First-principles data

Ga2Al2SiO8 (C2/m); SevenNet-0 (machine-learned potential); atomic volume: 10 Å^3/atom
orthorhombic Hf<sub>2</sub>GeN<sub>2</sub>O<sub>3</sub> (Cmc2<sub>1</sub>); MACE-MPA-0+D3(BJ) (machine-learned potential); atomic volume: 13 Å^3/atom
cubic TbLaCo<sub>4</sub> intermetallic (F-43m), Y at the Tb position (YTb), 1-in-4 replacement; SevenNet-l3i5 (machine-learned potential); energy of substitution: 0.0 eV
Li2GaPTe, (110) film, about 10 Å thick (on the ordered crystal's own axes), with Ag for the outermost Li; GGA-PBE; work function: 4.9 eV
cubic ruthenium ditelluride (Pa-3); r²SCAN; cell parameter a: 6.440 Å; theoretical density: 8.861 g/cm^3; average nearest-neighbor distance: 2.667 Å; shortest nearest-neighbor distance: 2.667 Å; vs experimental value: a = 6.403 Å (pyrite), density = 9.066 g/cm³ (pyrite)
ZrSnTe4 (P-3m1), Al substituting for Sn, 1 in 4; r²SCAN+D3(BJ); cell parameter a: 4.005 Å; doped-site bond distance d<sub>avg</sub>, averaged over the 6 nearest neighbours: 2.801 Å; per-atom volume change ΔV/V<sub>0</sub>: -1.875 %
orthorhombic cobalt nickel ruthenium silicide Co<sub>2</sub>NiRuSi<sub>8</sub> (Fmmm); GGA-PBEsol; D(E) averaged from about 0.4 eV below to about 0.4 eV above E<sub>F</sub>: 0.351 states/eV per atom
orthorhombic Li<sub>2</sub>Mg intermetallic (Cmcm), (100)-oriented surface, 7.3 Å thin film; BLYP (remark: doubtful); D(E) averaged from about 0.4 eV below to about 0.4 eV above E<sub>F</sub>: 0.558 states/eV per atom
monoclinic BiSbS<sub>3</sub> (P2<sub>1</sub>/m), ultrathin sheet, thickness of 2 layers; HSE06@PBE; computed lowest direct bandgap: 1.160 eV
rhombohedral Hg<sub>2</sub>Cd<sub>3</sub>S<sub>3</sub>Se<sub>2</sub>(11-20) slab (R3m), 8.6 Å thin film; r²SCAN; valence band maximum below the vacuum level: 5.9 eV
YCu2 (Imma); GGA-PBEsol; cell parameter a: 4.236 Å; unit-cell edge length b: 6.724 Å; cell length c: 7.215 Å; theoretical density: 6.981 g/cm^3; average nearest-neighbor distance: 2.606 Å; shortest nearest-neighbor distance: 2.451 Å; vs experimental value: a = 4.308, b = 6.891, c = 7.303 Å (diffraction, on the paper's own axes)
orthorhombic ordered In<sub>0.5</sub>Ga<sub>0.5</sub>Sb (Pmn2<sub>1</sub>); PET-OMat-S (machine-learned potential); atomic volume: 33 Å^3/atom